Computed values

## β-pyrochlore CsOs2O6
revPBE+D3 results
atomic volume: 14.8 Å³ per atom

## beryllium (Be) [P63/mmc, hexagonal]
rev-vdW-DF2 results
remark: without LO-TO splitting
highest Γ-point phonon frequency: 694 cm⁻¹

## double perovskite Ba2MgWO6 [Fm-3m], on the r2SCAN structure
DD-RSH-CAM with spin-orbit coupling results
calculated E_gap: 5.51 eV

## holmium(III) phosphate (HoPO4) [I41/amd, tetragonal]
r2SCANh results
highest vibrational frequency at Γ including longitudinal-transverse optical splitting: 1208 cm⁻¹

## barium gadolinium niobate double perovskite [I4/m, tetragonal]
PBE results
remark: of the electrons alone, at long wavelengths
RI: 2.23
refractive index anisotropy (Δn): 0.0227

## B6 Ba2 H4 O13 [P21, monoclinic], on the r2SCAN structure
HSE06 with spin-orbit coupling results
calculated minimum direct band gap: 7.23 eV

## sylvanite AgAuTe4
PBEsol results
remark: without LO-TO splitting
highest Γ-point phonon frequency: 168 cm⁻¹
measured: highest zone-centre phonon = 158 cm⁻¹ (300 K, polarized Raman)

## chalcopyrite TlCuSe2
AM05 results
heat of formation: -0.21 eV/atom
measured: formation enthalpy = -98 kJ/mol, or -0.254 eV per atom (at 298 K, by electromotive force measurements)